Calculated properties

When NiPdSi2 (Pmm2) is calculated with PBEsol, the formation energy is -0.54 eV per atom.
We ran PBE on ordered W0.5Mo0.5 (Cmmm) and found that its formation energy is -0.01 eV per atom.
When PtSi5C5Sn (P3m1) is calculated with TPSS (remark: doubtful: it includes the strain energy of another functional's geometry), the formation energy is -0.04 eV per atom.
We ran LDA on Ni2CoRuSi8 (P4mm) (remark: doubtful: it includes the strain energy of another functional's geometry) and found that its formation energy is -0.49 eV per atom.
When ordered Hf0.5Ti0.5O2 (P-4m2) is calculated with r2SCAN, the formation energy is -3.52 eV per atom. Experimentally, HfTiO4 (orthorhombic alpha-PbO2 type, disordered, Pbcn) has a formation enthalpy of -2034 kJ/mol, or -3.513 eV/atom (powder, 298 K, oxide-melt solution calorimetry with tabulated oxide enthalpies).
We ran PBEsol on Pb3GeTeSe3 (Cm) (remark: doubtful) and found that its formation energy is -0.41 eV per atom.
When VTiPb2Se6 (Pmm2) is calculated with PBE (remark: doubtful: it includes the strain energy of another functional's geometry), the formation energy is -0.52 eV per atom.
We ran PBE on ordered Ga0.25Sc0.75N (Pmmm) and found that its formation energy is -1.61 eV per atom.
We ran LDA on L12 Pt3Ti (Pm-3m) and found that its formation energy is -0.89 eV per atom.
We ran PBEsol on In2PF (P4/nmm) and found that its formation energy is -0.76 eV per atom.
When VTaC2 (R-3m) is calculated with LDA (remark: doubtful: it includes the strain energy of another functional's geometry), the formation energy is -0.55 eV per atom.
When NiCo2Rh (P3m1) is calculated with PBEsol (remark: doubtful: it includes the strain energy of another functional's geometry), the formation energy is 0.07 eV per atom.
When Sn2Si5Ge7 (Imm2) (Imm2 order with 43% unlike pairs) is calculated with PBEsol, the formation energy is 0.05 eV per atom.
When NiKRbO2 (C2/c) is calculated with PBE+U, the formation energy is -1.23 eV per atom.
We ran PBE on Cr3NbC4 (C2/m) (ferromagnetic) and found that its formation energy is -0.05 eV per atom.
We ran PBE on FeCoPtNi (Pmmm) (remark: doubtful: it includes the strain energy of another functional's geometry) and found that its formation energy is -0.14 eV per atom.
We ran LDA on ordered SnS0.5Se1.5 (P3m1) (remark: doubtful: it includes the strain energy of another functional's geometry) and found that its formation energy is -0.16 eV per atom.
We ran PBEsol on Ni6CoPt (P4/mmm) and found that its formation energy is -0.02 eV per atom.
We ran PBEsol on In2MgSiO6 (I4/m) (remark: doubtful: it includes the strain energy of another functional's geometry) and found that its formation energy is -2.07 eV per atom.
When ordered Sn0.2Si0.8C (I-4m2) is calculated with PBE, the formation energy is 0.01 eV per atom.
We ran SevenNet-0 (machine-learned potential) on YBO3 (R-3c) and found that its formation energy is -2.29 eV per atom.
When CrSr2GeO6 (Fm-3m) is calculated with PBEsol, the formation energy is -2.42 eV per atom.
We ran SevenNet-l3i5 (machine-learned potential) on In3As2Sb (P3m1) and found that its formation energy is -0.18 eV per atom.
When Ag6InSn (P4/mmm) is calculated with BLYP, the formation energy is 0.05 eV per atom.